| compound | space group | system | method | remark | maximum zone-center phonon frequency (no LO-TO splitting) [1/cm] | experimental value |
|---|---|---|---|---|---|---|
| W2GaP | P4mm | with the lattice vectors of W2SiP | DFT (PBEsol) | without LO-TO splitting | 322 | - |
| ZrTiPt2Si2 | P-4m2 | - | MACE-MPA-0+D3(BJ) (machine-learned potential) | without LO-TO splitting | 336 | - |
| IBr | P2_1/c | P = 4 GPa | HSE06+D3(BJ) | without LO-TO splitting | 252 | - |
| SnSTe | P63mc | - | rVV10 | without LO-TO splitting | 248 | - |
| MgHg2Zn3S6 | P3m1 | - | DFT (PBEsol) | without LO-TO splitting | 381 | - |
| Ti2NiGa | P4/mmm | - | DFT (PBEsol) | without LO-TO splitting | 243 | - |
| Rb2KZrOF5 | I4mm | - | r2SCAN+D3(BJ)-ATM | without LO-TO splitting | 773 | - |
| delta′-NbN | - | under uniaxial strain of -1.5% in the [1-100] direction | HSE06 hybrid DFT | without LO-TO splitting | 700 | - |
| Ge4Sn2S4TeSe | Cm | (001) in-plane biaxial strain of -1.5%, no out-of-plane cell relaxation | PET-MAD-S 1.6 (machine-learned potential) | doubtful: it relaxed to a cell whose proportions differ from the given one's by over 8%; without LO-TO splitting | 274 | - |
| CrVO4-type AlPO4 | - | - | PET-OMAD-S (machine-learned potential) | without LO-TO splitting | 1172 | - |
| uzonite (As4S5) | - | P = 2 GPa | PET-MAD-S 1.6+D3(BJ) (machine-learned potential) | without LO-TO splitting | 372 | - |
| TaWV4 | Cmmm | - | r2SCAN meta-GGA | without LO-TO splitting | 252 | - |
| FeWB4 | Immm | - | DFT (PBEsol) | without LO-TO splitting | 873 | - |
| CsN3 | R-3m | - | PET-MAD-S 1.6 (machine-learned potential) | without LO-TO splitting | 2164 | CsN3 (I4/mcm): highest zone-centre phonon 2022 cm⁻¹ (azide antisymmetric stretch (nu3), infrared active) |
| RaMgPH | P3m1 | -0.5% (0001) biaxial strain | DFT (PBEsol) | without LO-TO splitting | 950 | - |
| LiZn2ScSe4 | I-42m | P = 1.5 GPa | PET-OMat-S (machine-learned potential) | without LO-TO splitting | 358 | - |
| Cd4MgZnSe5Te | Cm | -2% biaxial strain in the (001) plane | r2SCAN meta-GGA | without LO-TO splitting | 307 | - |
| SnCd4SeTe4 | R3m | - | DFT (PBEsol) | without LO-TO splitting | 171 | - |
| 4Ha-TaSe2 | - | - | r2SCAN+D3(BJ) | without LO-TO splitting | 269 | - |
| Mg4Bi2AsPO12 | Amm2 | - | r2SCAN meta-GGA | without LO-TO splitting | 1109 | - |
| CdFe2SiP | I4mm | - | r2SCAN meta-GGA | without LO-TO splitting | 470 | - |
| TiNiCo4 | F-43m | - | r2SCAN meta-GGA | doubtful; without LO-TO splitting | 388 | - |
| Zr3Au6Fe2Co | C2/m | - | HSE06 hybrid DFT | without LO-TO splitting | 214 | - |
| Ti3Fe2Zn | P4/mmm | P = 2.5 GPa | DFT (PBEsol) | without LO-TO splitting | 354 | - |
| V4FeW3 | Im-3m | +5.4% shear strain between [110] and [001] | PET-OMAD-S (machine-learned potential) | without LO-TO splitting | 317 | - |
| C3BrN | P21/m | at 1 GPa | PBEsol+D3 | without LO-TO splitting | 2270 | - |
| LaZnSi | P6_3/mmc | - | DFT (PBEsol) | without LO-TO splitting | 332 | - |
| zinc-blende ZnSe | - | under uniaxial strain of -3% in the [001] direction | DFT-LDA | without LO-TO splitting | 222 | unstrained ZnSe (zincblende, F-43m): highest zone-centre phonon 207 cm⁻¹ (Raman scattering) |
| TiO2-II | Pbcn | -1.5% biaxial strain in the (001) plane, other dimensions held | DFT (PBEsol) | without LO-TO splitting | 837 | unstrained TiO2 (rutile, P42/mnm): highest zone-centre phonon 826 cm⁻¹ (Raman) |
| CaScAu2Ga2 | P-3m1 | with the lattice vectors of SrScAu2Ga2 | DFT (PBEsol) | without LO-TO splitting | 211 | - |
| Zr2RuZn2 | I4/mmm | - | PET-OMat-S (machine-learned potential) | without LO-TO splitting | 230 | - |
| InGa5Sb6 | P3m1 | - | r2SCAN meta-GGA | without LO-TO splitting | 224 | - |